Simulation summary

[HISS] Sc₅GeTe₅(100) [C2/m], 6.0 Å thick film: electron work function = 4.11 eV
[r2SCAN] scandium aluminum nitride Sc₄Al₃N₇ [Cm], neutral nitrogen vacancy (site 3 of 7), 42-atom supercell: average outward breathing displacement of the defect's nearest neighbours = 0.073 Å, maximum host-atom displacement = 0.108 Å
[PBEsol] Pb₄AsI₅ [P-1], neutral antisite lead on the iodine sublattice (site 1 of 3), 30-atom supercell (remark: doubtful: the moment doesn't fit the electron count, so bands are partly filled on this k-mesh): net μ_spin per cell = 0.791 Bohr magnetons, largest atomic spin magnetic moment = 0.269 Bohr magnetons
[r2SCAN] cesium potassium copper fluoride Cs₂KCuF₆ [Fm-3m], oxygen replacing fluorine, 1/24 substitution: net μ_spin per cell = 9 Bohr magnetons, largest atomic spin magnetic moment = 1.227 Bohr magnetons
[PBEsol] Ge9Si7 [R3m], neutral Ge vacancy (site 6 of 9), 48-atom cell, Ge-rich (remark: doubtful): formation energy E_f = 2.11 eV
[PBEsol] PdTl₂ intermetallic [I4/mcm], cadmium replacing palladium, 1/8 substitution: substitution energy = 0.85 eV
[PBEsol+DMFT] Mn3Sn [P63/mmc], (10-10) surface, 4.6 Å film: largest persistent d-electron local moment in the paramagnet = 2.651 Bohr magnetons, max. d-shell μ_inst = 3.097 Bohr magnetons
[r2SCAN+rVV10+SOC] Pt3Cu5 [Cmmm], neutral Cu-on-Pt antisite (next to 10 Cu and 2 Pt), 32-atom cell: average DOS within approximately ±0.4 eV of the Fermi level = 0.599 states/eV per atom
[PBEsol] dysprosium copper antimonide DyCuSb₂ [P4/nmm]: magnetic moment per atom = 1.17 μ_B/atom
[HSE06] wurtz-stannite Ag₂CdSiS₄, magnesium replacing cadmium, 1/4 substitution: calculated largest spacing between adjacent energy levels near the Fermi level = 2.337 eV, calculated energy of the lowest unoccupied state relative to the highest occupied state = 2.337 eV; vs observed: undoped Ag2CdSiS4 (Pmn21): band gap = 2.56 eV (powder, diffuse reflectance)
[HSE06] CsVSe3 [C2221], neutral Se vacancy (next to 2 V), 40-atom cell: calculated energy of the lowest unoccupied state relative to the highest occupied state = 0.000 eV
[GAM] HgSbP [P3m1], Si substituting for P, 1 in 24: average DOS within approximately ±0.4 eV of the Fermi level = 0.294 states/eV per atom
[r2SCAN] titanium platinum nickel germanide Ti₂PtNiGe₂ [P-4m2], arsenic replacing germanium, 1/8 substitution: substitution energy = 0.17 eV
[AM05] chalcopyrite zinc tin nitride(110), 5.0 Å thick film (remark: doubtful: it includes the strain energy of another functional's geometry): E_surf = 1.71 J/m2
[SevenNet-l3i5 (machine-learned potential)] FeAuZn intermetallic [P4/nmm], aluminum replacing iron, 1/8 substitution: substitution energy = -0.60 eV
[HSE06] Ta2W3MoN6 [P3m1], neutral N vacancy (next to 4 W), 48-atom cell: average DOS within approximately ±0.4 eV of the Fermi level = 0.414 states/eV per atom